crystal; space group; system; expt.; theory; remark; result
PtNi6Au; P4/mmm; -2.25% biaxial strain in the (001) plane, other dimensions held; -; PBEsol+DMFT; -; "highest long-lived on-site d-electron moment in the paramagnetic (PM) phase 0.334 Bohr magnetons; highest instantaneous on-site magnetic moment of the d electrons 1.042 Bohr magnetons; mass enhancement factor 2.059"
monoclinic Pb6S2SeTe3; C2/m, No. 12; -; -; r²SCAN; doubtful; hole effective mass (harmonic mean over directions) 0.136 m₀
tetragonal MgPb3S4; P4/mmm, No. 123; biaxial ε∥ = +1%, (001) plane; -; optB86b-vdW; -; hole effective mass (harmonic mean over directions) 0.138 m₀
tetragonal NiFe2B2; P4/mbm, No. 127; -; -; SevenNet-0 (machine-learned potential); -; "elastic constant C44 130.8 GPa; Poisson's ratio from the Hill-averaged bulk and shear moduli 0.321; vL (polycrystal) 7.299 km/s; polycrystalline transverse sound velocity 3.746 km/s; θD from elastic constants 612.1 K"
tetragonal AlZnAgPd; P4/nmm, No. 129; -; -; PBEsol; doubtful; energy relative to the F-43m ordering -14.46 meV atom⁻¹
orthorhombic ZrAl4GeO10; Amm2, No. 38; -; -; SevenNet-0 (machine-learned potential); -; formation enthalpy -2.80 eV per atom
rhombohedral AlRh3Ce2; R-3m, No. 166; same cell size and shape as La2Rh3Al; -; MACE-MPA-0 (machine-learned potential); -; "G_VRH 35.23 GPa; polycrystalline Young's modulus (Hill) 94.46 GPa; elastic constant C11 160.0 GPa; elastic constant C12 55.38 GPa; elastic constant C13 70.38 GPa; elastic constant C33 181.7 GPa"
monoclinic Ga5P3As2; C2, No. 5; -; -; PBEsol; -; mean atomic volume 21.1 Å3/atom
cubic GaSb; Fm-3m, No. 225; -; GaSb (sphalerite, F-43m): density = 5.66 g/cm³; r²SCAN; -; "volumetric mass density 6.721 g/cm^3; average distance from each atom to its closest neighbor 2.871 Å; a-axis length 5.741 Å; ⟨dNN⟩ (Sb site, 6-fold coordination) 2.871 Å"
orthorhombic UNa2O4; Cmmm, No. 65; -; UNa2O4 (β): formation enthalpy = -1884.6 kJ/mol (298.15 K, solution calorimetry); r²SCAN; -; formation enthalpy -2.76 eV per atom
CoPtPd2; Pmm2; -; -; PBEsol; -; "density of states N(E) averaged over approximately EF ± 0.2 eV 1.031 states/eV per atom; mean Fermi speed 3.390 10⁵ m/s; spin polarization P close to the Fermi level -44.02 %; G_VRH 90.25 GPa; polycrystalline Young's modulus (Hill) 238.9 GPa; largest single-site spin moment (m_max) 2.062 Bohr magnetons"
hexagonal PdHfAs; P-62m, No. 189; -; -; PBEsol; -; mean atomic volume 16.6 Å3/atom
Co2Pt; P-3m1; -1% biaxial strain in the (0001) plane; -; PBEsol; -; "density of states N(E) averaged over approximately EF ± 0.2 eV 0.816 states/eV per atom; mean Fermi speed 4.100 10⁵ m/s; spin polarization P close to the Fermi level -58.78 %; largest single-site spin moment (m_max) 1.746 Bohr magnetons; atomic orbital magnetic moment (most magnetic element) 0.083 Bohr magnetons; direction-averaged in-plane stress σip (positive for tension) -5.649 GPa"
RuFeP2; P21/m; -0.5% biaxial strain in the (001) plane; -; PBEsol; -; "density of states N(E) averaged over approximately EF ± 0.2 eV 0.429 states/eV per atom; spin polarization P close to the Fermi level -31.42 %; largest single-site spin moment (m_max) 0.304 Bohr magnetons; E(ε) − E(0) 0.772 meV atom⁻¹; direction-averaged in-plane stress σip (positive for tension) -2.026 GPa"
Mn3B; I-42m; -; -; PBEsol; -; "volumetric mass density 8.071 g/cm^3; average distance from each atom to its closest neighbor 2.095 Å; a-axis length 8.338 Å; c-axis lattice parameter 4.158 Å; average distance from the Mn site to its first coordination shell 2.436 Å"
monoclinic Au2Na4I5Cl; C2/m, No. 12; -; -; HSE06; -; ⟨dNN⟩ (Au site, 5-fold coordination) 2.975 Å
trigonal GaIn3S4; P3m1, No. 156; -; -; r2SCAN+D3(BJ); -; formation enthalpy -0.74 eV per atom
BaSrAu3; Amm2; at 2 GPa; -; r²SCAN; -; "longest Au bond length in the first coordination shell 3.420 Å; relative volume change -4.131 %"
hexagonal TaHf5; P-62m, No. 189; -; -; SevenNet-0 (machine-learned potential); doubtful: it relaxed to a cell whose proportions differ from the given one's by over 8%; formation enthalpy 0.06 eV per atom
cubic Al3Np; Pm-3m, No. 221; uniaxial [110] strain of +3%; -; LDA+SOC; not the ground state; calculated electronic band gap 0.00 eV
HfS2O6; P-3m1; -; -; r2SCAN+D3(BJ); -; "volumetric mass density 4.357 g/cm^3; average distance from each atom to its closest neighbor 1.579 Å; a-axis length 5.282 Å; ⟨dNN⟩ (Hf site, 6-fold coordination) 2.039 Å"
chalcopyrite ZnGeAs2; -; -; volume = 22.40 Å³/atom (diffraction); PBEsol; -; mean atomic volume 22.4 Å3/atom
MnFeSe2; P-4m2; -; -; r2SCAN+rVV10; -; "density of states N(E) averaged over approximately EF ± 0.2 eV 0.471 states/eV per atom; mean Fermi speed 3.674 10⁵ m/s; spin polarization P close to the Fermi level 1.49 %; largest single-site spin moment (m_max) 2.776 Bohr magnetons"
trigonal Ag2Mg2Sr3As4; P-3m1, No. 164; -; -; PET-MAD-S 1.6 (machine-learned potential); -; "elastic constant C44 33.45 GPa; Poisson's ratio from the Hill-averaged bulk and shear moduli 0.218; vL (polycrystal) 4.428 km/s; polycrystalline transverse sound velocity 2.660 km/s; θD from elastic constants 299.5 K"
tetragonal Sn2ZnBeAs4; I-42m, No. 121; -; -; r²SCAN; -; mean atomic volume 23.8 Å3/atom
PbCd2STe2; Imm2; -; -; mTASK; -; calculated electronic band gap 2.32 eV
RbCuSe; P63/mmc; -; -; PET-MAD-S 1.6 (machine-learned potential); -; K0 37 GPa
Pb8S5SeTe2; P2/m; -; -; revM06; -; calculated electronic band gap 2.06 eV
MoCo3; I4/mmm; on the lattice of MoPt3; -; PBEsol; -; net magnetization 0.68 Bohr magnetons per atom
rhombohedral Tl2Cu3SeS; R3m, No. 160; -; -; LDA; -; density of states N(E) averaged over approximately EF ± 0.2 eV 0.240 states/eV per atom
trigonal RhScBaO6; P312, No. 149; -; -; MACE-MPA-0 (machine-learned potential); -; "G_VRH 17.99 GPa; polycrystalline Young's modulus (Hill) 49.49 GPa; elastic constant C11 114.5 GPa; elastic constant C12 79.43 GPa; elastic constant C13 47.29 GPa; elastic constant C33 66.81 GPa"
C20H18F2N2O4; P-1; at 1 GPa; -; PET-OMat-S+D3(BJ) (machine-learned potential); doubtful; lowest zone-center optical phonon frequency (negative if imaginary) 47.00 1/cm